Simulation summary

tetragonal SrCuO2, shear strain of +6.75% between the [110] and [001] directions by PBEsol+DMFT => max. long-lived d moment (PM state) 0.164 Bohr magnetons, largest unscreened (instantaneous) d-shell local moment 0.749 Bohr magnetons, mass enhancement factor 1.591
ZnSiAsSb (space group Cc) by PBEsol => minimum optical phonon frequency ω_min at the Γ point (imaginary modes negative) 60.65 cm-1
ZnInAlSe3Te (space group P1) by LDA => calculated direct gap E_g,dir 1.101 eV
Nb3Pd2 (space group I4/mmm), ε_biax = +3% in the (001) plane, all other strains zero by PBEsol => calculated band-gap energy 0.00 eV
RbLi2BN2 (space group I4/mmm) by r²SCAN => formation energy from the elements -0.85 eV per atom
RuAuBi2O6 (space group R3) by PBEsol => minimum optical phonon frequency ω_min at the Γ point (imaginary modes negative) 52.76 cm-1
HfZrTa2Ge2 (space group I4mm) by HSE06 => elastic constant C33 334.1 GPa, elastic constant C44 89.11 GPa, ν_H 0.291
Ta3Cu (space group Pm-3n) by r²SCAN => calculated density 15.16 g/cm3, average nearest-neighbor distance 2.627 angstrom, a-axis lattice constant 5.103 angstrom, average of the 12 shortest interatomic distances from the Cu site 2.853 angstrom
Ag3VTe4 (space group P-43m) by LDA => formation energy from the elements -0.08 eV per atom
Sc6Ga2O (space group Fm-3m) by WC => mean density of states in a window of roughly ±0.2 eV centred on E_F 1.019 states/eV per atom
Li4TiSnN4 (space group C2/m) by PBEsol+U (remark: doubtful) => effective mass of electrons 1.05 m₀
Sc2AsSe (space group R-3m), with the lattice vectors of Sc2AsS by r²SCAN => mean density of states in a window of roughly ±0.2 eV centred on E_F 0.376 states/eV per atom, mean Fermi velocity ⟨v_F⟩ 6.239 10⁵ m/s, Drude plasma energy ħω_p averaged over directions 5.010 eV, basal-plane Drude plasma energy ħω_p 5.149 eV, c-axis unscreened plasma energy 4.720 eV, mean ρ_0 × λ over crystal directions 13.84 10⁻¹⁶ Ω m²
Cs5HBr4 (space group I4/m) by PBEsol (remark: doubtful) => reciprocal of the direction-averaged inverse hole effective mass 3.118 m₀
Y4AsBiSb2 (space group Cmmm) by rev-vdW-DF2 => mean density of states in a window of roughly ±0.4 eV centred on E_F 0.179 states/eV per atom
AgSn2 (space group Fm-3m), ε_biax = +1.6% in the (111) plane by HSEsol => mean atomic volume 24.6 Å³ per atom
Hg3Zn3Se5Te (space group P3m1) by PET-OMAD-S (machine-learned potential) => formation energy from the elements -0.37 eV per atom
LaInO3 (space group P63/mmc) by r²SCAN => mean atomic volume 15.7 Å³ per atom [observed: LaInO3 (Pnma): volume = 13.97 Å³/atom (295 K, diffraction)]
BiRhBr6 (space group C2) by r2SCAN+D3(BJ) => effective mass of electrons 1.36 m₀
lanthanum yttrium oxide (space group P3m1), ε_biax = -2.25% in the (0001) plane by HSE06 => calculated direct gap E_g,dir 5.995 eV
ZrPbTe (space group P4/nmm) by LDA => calculated band-gap energy 0.00 eV
Al2PSb (space group P3m1), uniaxial [11-20] strain of +3% by HSE06 => calculated band-gap energy 0.70 eV
Ti6AgSb2 (space group P-62m) by rMS-RPBEl => mean density of states in a window of roughly ±0.2 eV centred on E_F 0.825 states/eV per atom
AlSnTe3 (space group P-31m) by rVV10 => mean atomic volume 33.3 Å³ per atom
Ba2HfS4 (space group I4/mmm) by MACE-MPA-0 (machine-learned potential) => formation energy from the elements -1.93 eV per atom
Sr2Au3Ga (space group Pmm2) by HSE06 => mean atomic volume 25.7 Å³ per atom
Cd7ZnSe8 (space group P3m1) by r²SCAN => calculated band-gap energy 1.11 eV
PdSe2F (space group C2221), +3% uniaxial strain along [100], other dimensions held by r²SCAN => average nearest-neighbor distance 2.230 angstrom, shortest center-to-vertex distance in the Se coordination polyhedron 2.265 angstrom, maximum first-shell Se–neighbour separation r_max 2.833 angstrom
Al6P5As (space group C222) by PBEsol => static ε_r 10.7
K4Cu3Ag (space group Pmm2) by r²SCAN => calculated density 2.895 g/cm3, average nearest-neighbor distance 2.862 angstrom, a-axis lattice constant 4.556 angstrom, unit cell dimension b 4.977 angstrom, unit-cell parameter c 11.51 angstrom, average bond length from K to its 2 closest atoms 3.280 angstrom
MgAg2SiS4 (space group Pmn2_1) by AM05 => effective mass of electrons 0.22 m₀
SrCu2Sn2 (space group C2/m) by HSE06 => formation energy from the elements -0.38 eV per atom
Al3P2As (space group Imm2) by r²SCAN => reciprocal of the direction-averaged inverse hole effective mass 0.368 m₀